Simulation summary

Crystal, Symmetry, System, experimental value, Theory, Remark, Result
CaVGe3, P63/mmc, "(11-20) surface, 12.3 Å film", -, HISS, -, calculated energy gap 0.00 eV
Nb₂HfSr₃O₉, "P4/mmm, tetragonal", "point defect V_Nb×, 30-atom supercell", -, DFT-PBEsol, -, DOS near EF (about ±0.4 eV) 0.430 states/eV per atom
platinum ditelluride (PtTe₂), "P6₃mc, hexagonal", -, "PtTe2 (P-3m1): formation enthalpy = -81 kJ/mol (powder, 298.15 K, calorimetry)", HSE06+D3(BJ), doubtful: it includes the strain energy of another functional's geometry, formation energy from the elements -0.45 eV per atom
BiCoTlCl₆ (112̄0), "P312, trigonal", thickness t = 6.7 Å, -, DFT-PBEsol, -, largest atomic spin magnetic moment 2.360 μB
Sn₄Si₁₂C₄Ge₁₁P, "Cm, monoclinic", -, -, DFT-r2SCAN, -, unit-cell parameter a 22.57 Å; b 7.640 Å; c 7.728 Å
IrLi₂Na₂O₄ (001), "C2/m, monoclinic", thickness t = 18.0 Å, -, DFT-r2SCAN, -, net magnetization 0.11 Bohr magnetons per atom
Sc₂Ge, "P4/nmm, tetragonal", -, -, DFT-r2SCAN, -, unit-cell parameter a 4.073 Å; c 7.460 Å; ρ 4.362 g/cm³; average distance from each atom to its closest neighbor 2.824 Å; minimum distance between any two atoms 2.796 Å
Pt₂RuSc₃ (110), "P4/mmm, tetragonal", thickness t = 4.6 Å, -, HSEsol, doubtful: it includes the strain energy of another functional's geometry, surface energy γ 1.76 J/m^2
Cu₅Rh (100), "Cmmm, orthorhombic", thickness t = 7.3 Å, -, r²SCAN+SOC, doubtful, DOS near EF (about ±0.2 eV) 0.557 states/eV per atom
Bi₂SSeI₂, "Pm, monoclinic", -, -, DFT (LDA), -, calculated minimum vertical band gap 1.528 eV
Ga₄In₂AsSb₅, "P3m1, trigonal", "point defect Sn_Sb (site 3 of 5), 1 in every 15 substituted", -, r²SCAN+D3(BJ)-ATM, "doubtful: the moment doesn't fit the electron count, so bands are partly filled on this k-mesh", total magnetization of the cell 0.556 μB; largest atomic spin magnetic moment 0.064 μB
Au₂Rb₄O (010), "C2/m, monoclinic", thickness t = 8.7 Å, -, HISS+SOC, -, calculated minimum vertical band gap 1.970 eV
Sr2HgPBi, P21/m, "neutral Bi vacancy, 30-atom cell, from the pure elements", -, optPBE-vdW, doubtful: it includes the strain energy of another functional's geometry, defect formation energy 1.27 eV
HgRb₂O₂ (110), "I4/mmm, tetragonal", thickness t = 5.8 Å, -, DFT (LDA), -, conduction band minimum below the vacuum level 2.01 eV
HfCo4Zn8, C2/m, "neutral Zn vacancy (14-fold site), 26-atom cell", -, HSE03, -, DOS near EF (about ±0.4 eV) 0.318 states/eV per atom; degree of spin polarisation around EF 4.61 %; total magnetization of the cell 13.51 μB; largest atomic spin magnetic moment 1.814 μB
Al₂CoTi, -, "(112̄0)-oriented film, thickness t ≈ 8 Å (ordered-cell indices), Cu substitution at the outermost Al sites", -, DFT-PBEsol, -, DOS near EF (about ±0.2 eV) 1.103 states/eV per atom; degree of spin polarisation around EF -21.84 %; largest atomic spin magnetic moment 1.466 μB